In4As3Sb (P3m1), (11-20) surface, 11.1 Å film
functional: DFT (PBE)
electron affinity: 4.23 eV

TaWGe4 (Cmmm, #65)
functional: WC
DOS within ~0.2 eV of E_F: 0.280 states/eV per atom

Ga3AlAs4 (Pm)
functional: DFT (PBE)
remark: doubtful: it includes the strain energy of another functional's geometry
heat of formation: -0.37 eV atom⁻¹

SnSO4 (Pnma, #62), free-standing 2D crystal, 1 layer thick
functional: r2SCAN+rVV10
ionization energy: 8.48 eV

MnP-type PdSi (Pnma, #62)
functional: SevenNet-l3i5 (machine-learned potential)
volume: 15.1 Å^3/atom
lab value: volume = 14.51 Å³/atom (diffraction)

Zn3PbSn2P6 (P-4m2)
functional: DFT (PBE)
calculated energy of the lowest unoccupied state relative to the highest occupied state: 0.114 eV

1T-SnS2, free-standing 2D crystal, 1 layer thick
functional: HSE06@PBE
calculated energy band gap: 2.38 eV
lab value: SnS2 (P-3m1): band gap = 2.27 eV (monolayer)

Cd6SeS5 (P31m, #157)
functional: r2SCAN+rVV10+SOC
hole conductivity effective mass (directional harmonic mean): 0.411 m_0

Ba2SnPbO6, (100)-oriented film, thickness ≈ 9 Å
functional: DFT (PBEsol)
electron affinity: 5.44 eV

WMoSe3Te (P3m1, #156), neutral antisite tellurium on the selenium sublattice (site 2 of 3), 24-atom host supercell
functional: HSE06@PBE
calculated largest spacing between adjacent energy levels near the Fermi level: 1.002 eV
calculated energy of the lowest unoccupied state relative to the highest occupied state: 1.002 eV

HfMn3Fe3Ge6 (P2, #3)
functional: PET-OMat-S (machine-learned potential)
volume: 14.0 Å^3/atom

InB2PAs2 (P3m1), C substituting for B (next to 4 As), 1 in 8
functional: r2SCAN meta-GGA
lattice parameter a: 3.625 Å
c-axis length: 9.139 Å
average nearest-neighbor distance at the 4-coordinate dopant site: 2.162 Å
volume change per atom: -0.092 %

L10 CoNi (110) (P4/mmm, #123), slab thickness = 10.3 Å
functional: DFT (PBEsol)
surface energy per unit area: 2.79 J m⁻²

rock-salt TaC (110) (Fm-3m, #225), slab thickness = 7.9 Å
functional: DFT (PBE)
vacuum work function: 4.03 eV
lab value: TaC (Fm-3m): work function = 3.93 eV (298 K)

Na3LiGa4S8 (P-4, #81)
functional: PET-MAD-S 1.6 (machine-learned potential)
volume: 22.3 Å^3/atom

MgHgZnTe3 (11-20) (P3m1, #156), slab thickness = 11.2 Å
functional: r2SCAN meta-GGA
ionization energy: 5.44 eV